We ran PBE on the (11-20) face of rhombohedral CoNiSi₄ in R-3m (7.6 Å film) and found that its mean distance to the nearest neighbour is 2.321 Å, its distance between the film's outermost nuclei is 5.845 Å and its shortest distance between two atoms is 2.294 Å. We ran r2SCAN+rVV10 on the (010) face of orthorhombic TiNbMo₂ in Imm2 (6.6 Å film) (remark: doubtful: it includes the strain energy of another functional's geometry) and found that its surface energy is 2.90 J/m². When an In substitutional on Zn in orthorhombic Mg₂ZnO₃ in Immm (1 in 5) is calculated with PBE, the substitution energy is 2.14 eV. When an atomically thin sheet of rhombohedral indium monoselenide (InSe) in R3m (2 layers) is calculated with rSCAN, the calculated smallest direct gap is 1.499 eV. Experiment gives bulk InSe (rhombohedral, R3m) a smallest direct gap of 1.35 eV. We ran MACE-MPA-0 (machine-learned potential) on rhombohedral YTaMoW₃ in R3m and found that its volume is 18.6 Å³ per atom. When a Bi substitutional on Te (site 1 of 2) in trigonal In₄Te₂SeS in P3m1 (under -1% of biaxial strain in the (0001) plane (on the ordered crystal's own axes), 1 in 8) is calculated with PBE+D3 (remark: doubtful: the moment doesn't fit the electron count, so bands are partly filled on this k-mesh), the calculated gap between filled and empty levels is 0.000 eV. When an atomically thin sheet of monoclinic Bi₂Sb₂SeTe₅ in C2/m (2 layers) is calculated with r2SCAN+D3(BJ), the calculated smallest direct gap is 0.654 eV. We ran r2SCAN on a neutral S vacancy (next to 2 Bi and 1 Sb) in a sheet of BiSb3S3Te3 (20-atom cell) (remark: doubtful) and found that its ionization potential is 5.07 eV. When an Au substitutional on Co (site 3 of 5) in hexagonal RhCo₂ in P-6m2 (4.17% Au) is calculated with SCAN, the density of states within about 0.4 eV of the Fermi level is 0.864 states/eV per atom, the spin polarisation near the Fermi level is -53.75 %, the net spin moment of the cell is 51.17 μB and the largest spin moment on one atom is 2.128 μB. We ran PBEsol on the (010) face of orthorhombic alumina (Al₂O₃) in Pbcn (7.2 Å film) and found that its surface energy is 2.21 J/m². When Al2O3 (phase not stated) is measured, the mean surface energy is 0.905 J/m² (face). We ran PBE on the (010) face of orthorhombic CoNiSi₂ in Pmc2₁ (23.0 Å film) (remark: doubtful: it includes the strain energy of another functional's geometry) and found that its surface energy is 3.10 J/m². We ran BLYP on a P substitutional on N in trigonal NbW₂C₂N in P3m1 (1 in 4) (remark: doubtful: it includes the strain energy of another functional's geometry) and found that its substitution energy is 2.72 eV. When Ta2Te in P4/nmm is calculated with rev-vdW-DF2, the volume is 21.6 Å³ per atom. We ran PBEsol on orthorhombic FeNi₃B₂ in Fmm2 (remark: not the ground state) and found that its calculated band gap is 0.00 eV. When the (11-20) face of rhombohedral LuGaO₃ in R3c (8.1 Å film) is calculated with r2SCAN+D3(BJ), the ionization potential is 6.65 eV. When the (11-20) face of trigonal Mg₂Zn₂S₃Se in P3m1 (9.9 Å film) is calculated with r2SCAN+SOC (remark: doubtful: it includes the strain energy of another functional's geometry), the surface energy is 0.54 J/m². We ran HSEsol on triclinic Ti₂SnSi₃O₁₂ in P1 and found that its calculated band gap is 5.44 eV. When an atomically thin sheet of tetragonal SnCuO₂ in P4mm (3 layers) is calculated with LDA (remark: doubtful), the cleavage energy is 0.47 J/m². When the (010) face of orthorhombic IrCuGe₂ in Pnnm (13.1 Å film) is calculated with PBEsol, the work function is 4.51 eV. When an atomically thin sheet of monoclinic NbMoReS₆ in Cm (1 layer) is calculated with r2SCAN+D3(BJ)-ATM, the electron affinity is 4.61 eV. We ran PBE0@PBE on an atomically thin sheet of 2H-molybdenum ditelluride (2 layers) and found that its calculated band gap is 2.02 eV. As measured, MoTe2 (P63/mmc) has an optical gap of 1.1 eV (nanostructure, 1 layer, absorption spectrum). We ran HSE06 on the (100) face of matlockite PbFCl (10.2 Å film) and found that its electron affinity is 2.41 eV. When the (110) face of anatase-type zirconia in I4₁/amd (4.3 Å film) is calculated with rigid-ion Morse (force field), the surface energy is 2.71 J/m². Measurements on ZrO2 (monoclinic, P21/c) find a mean surface energy of 2.9 J/m² (surface enthalpy, hydrated surface, averaged over facets, calorimetry on nanoparticles). We ran PBE on a neutral H interstitial in Ti in Fm-3m (27-atom cell) and found that its density of states within about 0.4 eV of the Fermi level is 1.564 states/eV per atom.